compound; symmetry; case; functional; remark; result; observed
Ca2BiSbO6; C2/m; -; SevenNet-0+D3(BJ) (machine-learned potential); -; "shear modulus (Hill average) 46.00 GPa; Young's modulus (Hill average) 123.3 GPa; Poisson's ratio (Hill average) 0.340; longitudinal speed of sound in a polycrystal 5.627 km/s; transverse speed of sound in a polycrystal 2.770 km/s; elastic Debye temperature 383.9 K"; -
Ti2GaAl3; Cmmm; -; HSE06; -; density of states within about 0.2 eV of the Fermi level 0.293 states/eV per atom; -
B1 RaSe; -; -; SCAN+rVV10; -; volume 39.3 Å³/atom; -
La2Y2PSbBi2; P2/m; -; rev-vdW-DF2; -; density of states within about 0.4 eV of the Fermi level 0.224 states/eV per atom; -
MoMn2Al; Fm-3m; -4.5% equibiaxial strain in (001); vdW-DF2; -; volume 12.9 Å³/atom; -
La2ZnSi; Pmc21; -; r²SCAN; -; density of states within about 0.2 eV of the Fermi level 0.955 states/eV per atom; -
hexagonal close-packed Ni; -; -; BLYP; without LO-TO splitting; top optical phonon 254 cm-1; -
MgZn2O3; P-3m1; -; AK13; -; calculated smallest direct gap 2.928 eV; MgZn2O3 (alloy, P63mc): band gap = 3.99 eV (film, optical transmission)